A neutral Tl-on-I antisite (site 1 of 2) in K2ScTlI6 (R3) (30-atom cell) was studied in PBEsol, where its total magnetization of the cell equals 0.000 μB and its max. atomic spin moment ms equals 0.180 μB.
Within HSE06, GaSbSn2(110) (I-42d, #122) (11.2 Å film) is found to have an E_vac − EF of 4.21 eV.
The V_Ni^{0} defect (next to 4 Cu and 8 Ni) in Cu4Ni3 (I4/mmm, #139) (35-atom cell) was studied in r2SCAN+rVV10, where its electronic density of states near the Fermi level (within about 0.4 eV) equals 0.786 states/eV per atom and its max. atomic spin moment ms equals 0.669 μB.
The (110) surface of CrIr2Zn (P4/mmm) (7.7 Å film) was studied in PBEsol, where its electronic density of states near the Fermi level (within about 0.2 eV) equals 0.755 states/eV per atom.
Within MACE-MPA-0 (machine-learned potential), a neutral Hf vacancy (site 1 of 2) in ScIn2Hf4N7 (C2/m) (28-atom cell, from the pure elements) is found to have a formation energy of 1.46 eV.
Within r2SCAN, the V_Si^{0} defect (site 3 of 4) in GeSi4Sn3 (P3m1, #156) (32-atom cell) is found to have a mean radial shift ⟨Δr⟩ of the defect's first neighbours (negative if inward) of -0.562 Å and a maximum atomic displacement in the host lattice of 2.035 Å.
Within LDA, ZnSiCS (P3m1) is found to have an average volume per atom of 13.5 Å3/atom.
I3SbZn3 (Pm, #6) was studied in PBEsol, where its a-axis length equals 7.128 Å, its unit-cell edge length b equals 4.363 Å and its c-axis lattice parameter equals 7.461 Å.
A neutral Al vacancy (11-fold site) in CaPd4Al6 (P-6m2) (33-atom cell, from the pure elements) was studied in HSE06 (remark: doubtful: it includes the strain energy of another functional's geometry), where its formation energy equals 2.08 eV.
Within HSE06+D3, a sheet of Hf3ZrS8 (R-3m) (1 layer) is found to have a calculated minimum direct band gap of 2.046 eV.
Within PBEsol, the Au_Cd defect in Cd3Ni (Pm-3m, #221) (4.17% Au) is found to have an a-axis length of 4.086 Å, an average distance from the dopant site to its 12 nearest neighbors of 2.870 Å and a volumetric strain based on volume per atom of -0.635 %.
The (10-10) surface of Rb2NaRhBr6 (P-3m1) (12.7 Å film) was studied in vdW-DF-cx, where its calculated minimum direct band gap equals 1.663 eV.
Within PET-OMat-S (machine-learned potential), the Sn_Ru^{0} defect in La3Ru2Sn7 (P2/m, #10) (24-atom cell, from the pure elements) is found to have a formation energy of 1.32 eV.
pyroxene Ge2MnNaO6 was studied in GAM, where its max. atomic spin moment ms equals 3.814 μB. As measured, it has an ordered moment of 1.92 μB (for Mn, 3 K, neutron powder diffraction).
CrCsSe2 (R-3m, #166) was studied in LDA, where its magnetic moment per atom equals 0.75 μ_B/atom.
Within r2SCAN, MoNiO4 (Cmcm, #63) is found to have an average electron effective mass of 2.37 m_e.